Q: What does r2SCAN+U give for BNi3O5 (Pbam)?
A: The crystal density is 5.41 g/cm^3, the E_hull (compound itself excluded from the hull) is -28 meV per atom and the density of states at the Fermi level is 0.13 per eV per atom.

Q: What does DFT-r2SCAN give for Ca6MgGa5 (Cmmm)?
A: The incompressibility is 39 GPa.

Experimentally, Ni2Si2Tb (I4/mmm) has a volume of 14.90 Å³/atom (diffraction).
Q: What does DFT-r2SCAN give for Ni2Si2Tb (P4/nmm)?
A: The volume is 14.7 Å3/atom.

Q: What does DFT-r2SCAN give for CoIrSi (Pnma)?
A: The E_form is -0.43 eV atom⁻¹.